DFT results

Experiment gives AgGaTe2 (I-42d) a volume of 29.51 Å³/atom (diffraction). With TM, we obtain for chalcopyrite AgGaTe2 a cell volume per atom of 30.0 Å³ per atom.

Calculations on BaSr4Mg in Amm2, #38 with hybrid DFT (HSE06) yield a cell volume per atom of 52.1 Å³ per atom.

Calculations on Sc6As4TeS in C2/m (-1% uniaxial strain along [001]) with DFT (r2SCAN) yield a cell volume per atom of 20.7 Å³ per atom.

With DFT (r2SCAN), we obtain for Sr2ZrTiO6 in P21/c, #14 a cell volume per atom of 13.0 Å³ per atom.

Measurements on Mg2Cu (Fddd) find a volume of 18.22 Å³/atom (diffraction). Calculations on Mg2Cu in P4/mmm with WC yield a cell volume per atom of 19.7 Å³ per atom.

As measured, C16H6N4O4 (P21) has a volume of 10.83 Å³/atom (100 K, diffraction). With PET-OMAD-S+D3(BJ) (machine-learned potential), we obtain for C16H6N4O4 in P21, #4 a cell volume per atom of 10.4 Å³ per atom.

With r2SCAN+rVV10, we obtain for Nb8Re in I4/mmm, #139 a cell volume per atom of 17.4 Å³ per atom.

Calculations on NaInAs in C2/m, #12 (+1% biaxial strain in the (001) plane) with PET-MAD-S 1.6 (machine-learned potential) yield a cell volume per atom of 25.2 Å³ per atom.

With MACE-MPA-0 (machine-learned potential), we obtain for Fe3Co5 in Pmmm a cell volume per atom of 11.5 Å³ per atom.

With DFT (r2SCAN), we obtain for Ca2Ru2Zn in Immm, #71 a cell volume per atom of 20.6 Å³ per atom.

Calculations on Zr3TiTe8 in R-3m, #166 (at 1 GPa) with rev-vdW-DF2 yield a cell volume per atom of 29.2 Å³ per atom.

Calculations on ZnAl2B6 in P6/mmm with PET-OMAD-S (machine-learned potential) yield a cell volume per atom of 8.6 Å³ per atom.